First-principles data

formula & space group & system & functional & calculated bandgap energy [eV] & experiment \\
\hline
SnGeCO$_{6}$ & P312 & - & DFT (r2SCAN) & 1.5 & - \\
w-BAs & - & under 4 GPa pressure & WC & 1.0 & BAs (F-43m) at ambient pressure: band gap = 1.8 eV (approximate value) \\
La$_{3}$MnSb (lanthanum manganese antimonide) & P4mm & - & HISS & 0.0 & - \\
Cu-Ti compound Cu$_{3}$Ti & Fm$\bar{3}$m & - & OFR2 & 0.0 & - \\
YAgS2 & P-421m & - & GW (G0W0 from r2SCAN) & 2.3 & - \\
Mg$_{3}$MoP$_{4}$ (magnesium molybdenum phosphide) & Pmn2$_{1}$ & +1% axial strain in the [100] direction & optB86b-vdW & 0.7 & - \\
Ga$_{2}$AlAsSb$_{2}$ & P3m1 & - & HISS & 0.3 & - \\
Mg-In compound MgIn$_{2}$ & Cmmm & - & r2SCAN+D3(BJ) & 0.0 & - \\
Hg-Ga compound HgGa$_{7}$ & Fm$\bar{3}$m & - & HSE12 & 0.0 & - \\
Fr2LaInI6 & Fm-3m & - & hybrid DFT (HSE06) & 3.2 & - \\
AgRhO$_{2}$ (silver rhodium oxide) & P6$_{3}$/mmc & - & DFT (PBEsol) & 0.4 & AgRhO2 (R-3m): optical gap = 1.7 eV (the onset of absorption, at an unstated temperature, by diffuse reflectance, on a powder in KBr) \\
Mg$_{2}$YSi$_{2}$ (magnesium yttrium silicide) & P4/mmm & - & hybrid DFT (HSE06) & 0.0 & - \\